First-principles data

Calculations on Zn6NSbBi2 (Fm-3m) with SCAN (remark: doubtful) yield a near-Fermi-level density of states (DOS, window half-width ≈ 0.2 eV) of 0.433 states/eV per atom.
With PET-OMat-S+D3(BJ) (machine-learned potential), we obtain for C16H8N2 (P-1) a V/N of 10.0 Å3/atom. As measured, C16H8N2 (P-1) has a volume of 10.38 Å³/atom (103 K, diffraction).
Calculations on Zr2C (P-3m1) (lattice fixed to that of Ti2C) with HSE06 yield a near-Fermi-level density of states (DOS, window half-width ≈ 0.2 eV) of 0.476 states/eV per atom and a mean magnitude of the group velocity on the Fermi surface of 4.100 10⁵ m/s.
Calculations on VAsO5 (P4/nmm) (lattice fixed to that of VPO5) with HSE06+D3 yield a computed band gap of 3.58 eV.
With TASK, we obtain for orthorhombic ZnCu2GeS4 (+1.6% [010] uniaxial strain) an effective mass of electrons of 0.29 m_e.
With mBEEF, we obtain for V5Ge (Cmmm) (remark: doubtful: it includes the strain energy of another functional's geometry) an enthalpy of formation of -0.24 eV per atom.
Calculations on NbGaO4 (Cmmm) with r2SCAN yield an enthalpy of formation of -2.53 eV per atom.
With BLYP+D3(BJ), we obtain for Al4Au3AgO8 (R-3m) a hole effective mass (harmonic mean over directions) of 0.484 m_e, an isotropic shear modulus μ (Hill approximation) of 57.72 GPa, an aggregate Young's modulus Y (VRH) of 155.1 GPa, an elastic stiffness c11 of 302.5 GPa and an elastic stiffness c12 of 82.44 GPa.
Calculations on SiSn (I-4) with PBEsol yield a V/N of 26.5 Å3/atom.
Calculations on Ni4TiHf2Ge4 (Immm) ([010] axis strained by +1.6%, remaining dimensions unchanged) with r2SCAN yield a near-Fermi-level density of states (DOS, window half-width ≈ 0.4 eV) of 0.417 states/eV per atom, an E_strained − E_unstrained of 2.913 meV per atom and an axial stress under uniaxial loading (tensile positive) of 4.032 GPa.
With OFR2, we obtain for Ga7P5Sb2 (R3m) an enthalpy of formation of -0.32 eV per atom.
With HSE06+D3, we obtain for C3H4I2O2 (P2_1/c) (external pressure of 0.5 GPa) a computed band gap of 3.88 eV.
With DD-r²SCANH+SOC, we obtain for Hg2Cd5S7 (I-4m2) (on the lattice of Hg2Zn5S7) a computed min. direct gap of 2.041 eV.
Calculations on ZrAl2PbO6 (Amm2) with CAM-B3LYP yield a computed band gap of 7.72 eV.
Calculations on KS (P-62m) with HSE06 yield a computed band gap of 2.62 eV.
Calculations on cubic Laves phase Co2Y with optPBE-vdW (remark: doubtful: the cell isn't fully relaxed) yield a wavenumber of the lowest-lying optical phonon at the Brillouin zone centre (negative if imaginary) of 113.8 1/cm.